{"compound": "wurtzite zinc monoselenide", "expt.": "volume = 22.39 Å³/atom (diffraction)", "method": "GGA-PBEsol", "volume [Å³/atom]": 22.5}
{"compound": "ordered Sn0.5Ge0.5O2", "space_group": "Cmmm", "system": "+0.75% (001) biaxial strain", "method": "GGA-PBEsol", "volume [Å³/atom]": 10.9}
{"compound": "ordered ZrSi0.75Ge0.25", "space_group": "P2/m", "method": "GGA-PBEsol", "volume [Å³/atom]": 18.0}
{"compound": "Co16GeP5", "space_group": "P-1", "method": "GGA-PBE", "volume [Å³/atom]": 10.8}